DFT results

## BiScO3 (R3c, #161)
r2SCAN+rVV10 results
volume: 13.6 Å³/atom
experiment: BiScO3 (C2): volume = 13.73 Å³/atom (diffraction)

## fcc Ga
DFT-PBEsol results
volume: 17.7 Å³/atom
experiment: Ga (Cmcm): volume = 18.68 Å³/atom (257 K, diffraction)

## CaCu2V2O8 (P-1, #2)
r2SCAN+U results
volume: 12.9 Å³/atom

## La5Si3O13 (P63/m, #176)
DFT (r2SCAN) results
volume: 14.2 Å³/atom

## KAu3Ga4 (P4/mmm, #123)
r2SCAN+rVV10 results
volume: 20.8 Å³/atom

## BaAl2Se2S2 (Cccm)
r2SCAN+rVV10 results
volume: 27.0 Å³/atom

## La3ZnO6 (Cmc21, #36)
DFT (r2SCAN) results
volume: 15.9 Å³/atom

## Lu4Zr3O12 (P-1, #2)
DFT (r2SCAN) results
volume: 12.7 Å³/atom

## stannite Ag2CdGeSe4 (I-42m, #121)
r2SCAN+rVV10 results
volume: 26.0 Å³/atom

## ThGeO4 (I41/amd, #141)
DFT (r2SCAN) results
volume: 14.4 Å³/atom
experiment: volume = 14.24 Å³/atom (diffraction)

## Sr2Nb5O9 (P4/mmm)
BEEF-vdW results
volume: 13.3 Å³/atom
experiment: volume = 12.90 Å³/atom (293 K, diffraction)

## CdAsP (Pna21, #33)
DFT (r2SCAN) results
volume: 25.5 Å³/atom

## CaPd2As (Pnma, #62)
DFT (r2SCAN) results
volume: 18.5 Å³/atom

## BeCdGe2As4 (I-42m)
hybrid DFT (HSE06) results
volume: 22.3 Å³/atom

## RbSn (I41/acd, #142)
DFT (r2SCAN) results
volume: 42.4 Å³/atom
experiment: volume = 41.50 Å³/atom (295 K, diffraction)

## Hg3Bi4Sb2 (P-1)
r2SCAN+rVV10 results
volume: 30.7 Å³/atom

## In4GeSb2Te (I-42m, #121)
r2SCAN+rVV10 results
volume: 33.5 Å³/atom

## Zr4Co2In5 (P2/m, #10)
DFT (r2SCAN) results
volume: 20.3 Å³/atom

## InVO4-V
r2SCAN+rVV10 results
volume: 10.9 Å³/atom
experiment: InVO4 (Cmcm): volume = 13.53 Å³/atom (diffraction)

## 2H-InSe (P63/mmc, #194)
HSE06+D3 results
volume: 28.3 Å³/atom

## AgInSeS (Cc, #9)
r2SCAN+rVV10 results
volume: 25.8 Å³/atom

## Ho4GaGe3 (Pmm2, #25)
DFT (r2SCAN) results
volume: 22.4 Å³/atom

## In2Se5 (C2/m)
rev-vdW-DF2 results
volume: 27.2 Å³/atom

## L12 Fe3Ni
DFT (r2SCAN) results
volume: 11.7 Å³/atom